Computed values

Task: estimate the r²SCAN+D4 result for PrFe4P12 [Im-3].
Answer: V/N 13.8 Å³/atom
Experimentally, PrFe4P12 (Im-3) has a volume of 14.03 Å³/atom (diffraction).

Q: What does SCAN give for δ-NaAsSe2?
A: The V/N is 26.3 Å³/atom.
As measured, it has a volume of 26.13 Å³/atom (diffraction).

Q: What does r2SCAN meta-GGA give for scheelite strontium tungsten oxide?
A: The V/N is 14.7 Å³/atom.

Q: What does OFR2 give for chalcopyrite copper aluminium ditelluride?
A: The V/N is 26.8 Å³/atom.

Task: estimate the BLYP result for CaC2-type cerium dicarbide.
Answer: V/N 16.2 Å³/atom
In experiments on CeC2 (I4/mmm), the volume is 16.21 Å³/atom (diffraction).

Q: What does r²SCANh give for K3Ta2AsS11 [Cc]?
A: The V/N is 25.5 Å³/atom.
In experiments on K3Ta2AsS11 (Cc), the volume is 24.22 Å³/atom (100 K, diffraction).

Q: What does PET-OMat (a learned potential that was trained on PBE), at its own relaxed structure and not DFT's give for osmium diselenide (OsSe2) [Pa-3, no. 205]?
A: The V/N is 18.2 Å³/atom.
Experiment gives OsSe2 (Pa-3) a volume of 17.52 Å³/atom (diffraction).

Task: estimate the BLYP result for Nb3Ir [Pm-3n].
Answer: V/N 17.9 Å³/atom
Experimentally, it has a volume of 16.92 Å³/atom (diffraction).